Calculated properties

cubic perovskite CsPbI3 by r2SCAN+rVV10 => density ρ 4.86 g/cm³, energy relative to the most stable decomposition products 59 meV/atom, cohesive energy 2.79 eV per atom
Nb4Co7Ga2Ge2 (space group P-421m, #113) by r²SCAN => E_form -0.3 eV per atom
Ta2WC2 (space group I4/mmm, #139) by r²SCAN => G 165.4 GPa, elastic modulus (E) 421 GPa
cubic vacancy-ordered double perovskite Rb2SnI6 by r2SCAN+rVV10 => volume per atom 42 Å³ per atom [experimental value: volume 43.36 Å³/atom (diffraction)]
KNbS2 (space group R-3m, #166) by r2SCAN+rVV10 => magnetic moment 0.0 Bohr magnetons per atom
BeB6C (space group C2/m, #12) by r²SCAN => E_form -0.2 eV per atom
InAlSi2O6 (space group P-1, #2) by r²SCAN => calculated direct band gap 3.76 eV
Tl2HfCl2F4 (space group I4/mmm, #139) by r2SCAN+rVV10 => magnetic moment 0.0 Bohr magnetons per atom
AgTiF6 (space group P-1, #2) by GGA-PBE => density ρ 3.53 g/cm³, energy relative to the most stable decomposition products 7 meV/atom, cohesive energy 4.37 eV per atom
As2SeS2 (space group C2, #5) by rev-vdW-DF2 => E_form -0.1 eV per atom
Rb3CrMn2P3 (space group Cmme) by r2SCAN+rVV10 => magnetic moment 0.0 Bohr magnetons per atom
CrAsO4 (space group I41md) by r2SCAN+U => density ρ 5.51 g/cm³, energy relative to the most stable decomposition products 9 meV/atom
LaFeBr (space group P-3m1, #164) by r2SCAN+rVV10 => E_form -0.9 eV per atom
Ra2NiPoO6 (space group R-3m) by r2SCAN+U => E_form -1.9 eV per atom
Ti3Zn2B5 (space group R-3m) by GGA-PBE => volume per atom 11 Å³ per atom
Sr4Ni3C5 (space group C2/m, #12) by r²SCAN => volume per atom 18 Å³ per atom
SrPdO3 (space group Pm-3m, #221), spin-paired calculation by r²SCAN => volume per atom 12 Å³ per atom
MgCoAl2 (space group P42/mnm, #136) by GGA-PBE => volume per atom 16 Å³ per atom
alpha-quartz-type GaAsO4 (space group P3121, #152) by r²SCAN => volume per atom 14 Å³ per atom [experimental value: volume 13.63 Å³/atom (293 K, diffraction)]
NdCrOS (space group P4/nmm, #129) by r2SCAN linear response => spin-wave bandwidth (linear response) 227 meV, Curie-Weiss temperature from linear response -3074 K, spin-wave velocity vsw from linear-response theory 70.3 km/s
KEuCo2O6 (space group P4/mmm, #123) by r²SCAN => density ρ 6.31 g/cm³, cohesive energy 4.63 eV per atom, density of states at the Fermi energy 0.48 per eV per atom
NaCl-type CaSe by r²SCAN => volume per atom 26 Å³ per atom
NiFe3V2O8 (space group C2/m, #12) by r²SCAN => magnetic moment 0.6 Bohr magnetons per atom
Ba2CuF6 (space group Cmce, #64) by GGA-PBEsol (remark: the magnetic order is undecided) => magnetic moment 0.1 Bohr magnetons per atom
TiMnCu (space group P4/nmm, #129) by r²SCAN => maximum on-site magnetic moment 3.71 Bohr magnetons, μ_0M_s 0.00 T, Fermi-level spin polarization magnitude 0.0 %, magnetic energy difference ΔE = E_other − EFM (lowest-energy other order) -234.5 meV per magnetic atom
LaPtH3 (space group P-6m2, #187) by r²SCAN => volume per atom 14 Å³ per atom
RaAs2O6 (space group Fd-3m, #227) by r²SCAN => E_form -1.8 eV per atom
CuMn2Ge2O6(OH)4 (space group P21/c, #14) by r²SCAN => energy relative to the most stable decomposition products 56 meV/atom
LiTlPdF6 (space group P-31c, #163) by r²SCAN => E_form -2.0 eV per atom
Tl2Pt3SeS3 (space group Pm) by r2SCAN+rVV10 => density ρ 10.22 g/cm³, energy relative to the most stable decomposition products 43 meV/atom, cohesive energy 4.35 eV per atom
Rb2MgSiS4 (space group C2, #5) by DD-r2SCANH with spin-orbit coupling => calculated band-gap energy 5.7 eV
SrCuCrF7 (space group Imma, #74) by r²SCAN => density ρ 4.03 g/cm³, energy relative to the most stable decomposition products 58 meV/atom, cohesive energy 4.55 eV per atom